HSE12s run on ZnAu (P6̄m2), in the AuAl lattice finished: theoretical E_g = 0.00 eV; vs experimental value: unstrained ZnAu (CsCl type, Pm-3m): band gap = 0 eV (a metal, no gap)
GW (G0W0@r2SCAN) run on Nb₂CaO₆ (C2/m), in the CaV₂O₆ lattice finished: theoretical E_g = 6.19 eV
vdW-DF3-opt1 run on WV2C2 (R-3m) finished: theoretical E_g = 0.00 eV
LAK run on Al₂PdNi₃Mg₂ (I4mm) finished: theoretical E_g = 0.00 eV
DFT-LDA run on CoTa₈Si₃ (P422) finished: theoretical E_g = 0.00 eV
LC-ωPBE run on Pb₃GeSe₄ (R3̄m), in the Pb₃SnSe₄ lattice finished: theoretical E_g = 5.07 eV
DFT (PBEsol) run on Sn3Si7 (I-4m2), at 1.5 GPa finished: theoretical E_g = 0.00 eV
HSE06 hybrid DFT run on Pb₂Na₂S₃ (C2/m), +1.5% uniaxial deformation along [001], cell otherwise fixed finished: theoretical E_g = 1.94 eV
HSE06 hybrid DFT run on ordered Ge₀.₅Si₅.₅C (R3m), [0001] axis strained uniaxially by -1.6% finished: theoretical E_g = 0.00 eV
DFT (PBEsol) run on GaHg₂CuSe₃S (Cm) finished: theoretical E_g = 0.00 eV
HSE06 hybrid DFT run on TiHf2S2Se4 (C2) finished: theoretical E_g = 0.89 eV
DFT-LDA run on HfK₂F₄Cl₂ (C2/m) finished: theoretical E_g = 5.55 eV
AM05 run on AlGa₂P₂Sb (I4̄m2) finished: theoretical E_g = 0.50 eV
TM run on CdGeN₂ (I4̄m2) finished: theoretical E_g = 0.00 eV
HSE06 hybrid DFT run on CuC2N2S2 (P-1) finished: theoretical E_g = 2.15 eV; vs experimental value: optical gap = 1.3 eV (give or take 0.1, at an unstated temperature, by diffuse reflectance, on a powder)
HSE06 hybrid DFT run on rocksaline MoMgN₂, +2% equibiaxial strain in (0001) finished: theoretical E_g = 0.84 eV